DFT results

NaAg$_{2}$PS$_{4}$ (I$\bar{4}$2m), -3.6% [001] uniaxial strain by GLLB-SC → calculated min. direct gap 3.644 eV
In$_{3}$P$_{2}$As (Cm), Cm atomic arrangement with 50% mixed pairs by PBEsol → E$_{f}$ -0.20 eV atom⁻¹
TiCoSi (P$\bar{6}$2m) by PW91 → density of states within about 0.2 eV of the Fermi energy 0.756 states/eV per atom
TeI$_{2}$ (tellurium diiodide) (P4$_{2}$/mnm), under 0.5 GPa pressure by LDA → calculated bandgap 0.23 eV
HfO2 (P42/nmc), -2% uniaxial strain along [001] by PET-OMat-S (machine-learned potential) → strain energy 3.857 meV atom⁻¹, uniaxial stress σ (positive in tension) -5.772 GPa
Bi$_{2}$Te$_{3}$ (bismuth telluride) (R$\bar{3}$m), (0001) plane strained biaxially by +0.8% by PET-OMAD-S+D3(BJ) (machine-learned potential) (remark: without LO-TO splitting) → top zone-centre optical mode 136 cm^-1; vs experimental value: unstrained Bi2Te3 (tetradymite, R-3m): highest zone-centre phonon 134 cm⁻¹ (Raman spectroscopy)
Mo$_{2}$Se$_{3}$Te (P$\bar{3}$m1), P$\bar{3}$m1 atomic arrangement with 24% mixed pairs by PBE+D3(BJ) → density 7.445 g/cm³, average nearest-neighbor distance ⟨d$_{NN}$⟩ 2.560 Å, a-axis lattice constant 3.327 Å, c 25.89 Å
PtFe (P4/mmm) by EAM (force field) (remark: doubtful: it relaxed to a cell whose proportions differ from the given one's by over 8%) → volume 12.7 Å³ per atom
MgSnO3 (R3c), -2% uniaxial strain along [0001] by PET-OMat-S (machine-learned potential) → volume 11.5 Å³ per atom
LaAs (lanthanum arsenide) (P6$_{3}$/mmc), atoms initially in the NiAs-type arrangement by PBE+D3 → bulk modulus K 65 GPa; vs experimental value: LaAs (Fm-3m): bulk modulus 92 GPa
In5GaP6 (Cm), on the lattice of In5GaAs6 by PBE → average nearest-neighbor distance ⟨d$_{NN}$⟩ 2.595 Å, mean P-site bond distance (CN = 4) 2.648 Å
delta-tungsten mononitride (P$\bar{6}$m2) by PBEsol → density of states within about 0.2 eV of the Fermi energy 0.491 states/eV per atom, average Fermi velocity 7.295 10⁵ m/s
zinc blende SiGe, (110) plane strained biaxially by +1.6% by GFN1-xTB (tight binding) → calculated min. direct gap 1.751 eV
MgCaCl$_{4}$ (P2/m) by PBE+D3(BJ) (remark: without LO-TO splitting) → top zone-centre optical mode 322 cm^-1
Mo2SeS3, sheet, -1.6% uniaxial strain along a shortest lattice vector by HSE06@PBE → calculated bandgap 2.27 eV
MoAsI (R3m), +2% strain along [1$\bar{1}$00], no Poisson relaxation by PBE+D3(BJ) → density of states within about 0.2 eV of the Fermi energy 0.245 states/eV per atom, average Fermi velocity 3.383 10⁵ m/s, strain energy 3.648 meV atom⁻¹, uniaxial stress σ (positive in tension) 2.803 GPa
MgZn4O5 (R3m), +1.5% biaxial strain in the (0001) plane by PBE → volume 12.6 Å³ per atom
MgAg$_{2}$NiF$_{7}$ (Imma) by PBE+U → E$_{f}$ -2.29 eV atom⁻¹
In2YAl3N6 (Cm), -0.5% biaxial strain in the (001) plane by PBEsol → distance from Y to its farthest first-shell neighbor 2.219 Å, out-of-plane strain ε$_{⊥}$ for the (001) orientation 0.466 %
Cr$_{2}$FeCoO$_{6}$ (R3) by PBEsol → a-axis lattice constant 4.898 Å, c 13.46 Å, density 5.607 g/cm³, average nearest-neighbor distance ⟨d$_{NN}$⟩ 1.917 Å, shortest bond length from Co to its first coordination sphere 1.945 Å, distance from Co to its farthest first-shell neighbor 1.991 Å
Cd$_{4}$S$_{3}$Se (P3m1) by MACE-MPA-0 (machine-learned potential) → E$_{f}$ -0.64 eV atom⁻¹
CdSn$_{5}$O$_{6}$ (Pmm2), (001) plane strained biaxially by -4.5% by PBE+D3(BJ) → distance from O to its farthest first-shell neighbor 2.642 Å, out-of-plane strain ε$_{⊥}$ for the (001) orientation 2.191 %
Sr2ZrTiO6 (P4/mmm) by LDA → calculated bandgap 1.69 eV
TiRe$_{7}$ (P2/m) by PBEsol → calculated bandgap 0.00 eV
GeSiO$_{4}$ (Cmmm), (100) plane strained biaxially by +2% by PBEsol → distance from Si to its farthest first-shell neighbor 1.831 Å, out-of-plane strain ε$_{⊥}$ for the (100) orientation -0.692 %
Co$_{3}$Au$_{3}$Sn$_{2}$ (R3m), under 2 GPa pressure by LDA → dilatation ΔV/V -1.520 %
GeSi$_{2}$C$_{2}$Sn (Cm), (100) plane strained biaxially by +1.5% by PET-OMat-S (machine-learned potential) → volume 15.8 Å³ per atom
Fe2Pt3Pd3 (P4mm) by PET-OMat-S (machine-learned potential) → frequency of the lowest Γ-point optical mode (negative values denote imaginary frequencies) 83.75 cm^-1
WVO$_{4}$ (I$\bar{4}$m2) by PBE (remark: doubtful: it includes the strain energy of another functional's geometry) → E$_{f}$ -2.09 eV atom⁻¹
MgZn3O4 (P3m1), -0.8% biaxial strain in the (0001) plane by GW (G0W0 from PBEsol) → calculated min. direct gap 2.547 eV; vs experimental value: Mg0.25Zn0.75O (alloy, wurtzite, P63mc): band gap 3.8 eV (film, 300 K, optical absorption)
MgCdZn$_{2}$O$_{4}$ (Pm), (100) plane strained biaxially by +1% by PBE (remark: doubtful) → directionally averaged hole effective mass (harmonic mean) 0.486 m0
Co$_{2}$FeSi (Fm$\bar{3}$m) by PBE → total magnetic moment per atom 1.36 μB per atom; vs experimental value: saturation moment per atom 1.492 μB (L2_1 Heusler, 5 K, SQUID magnetometry)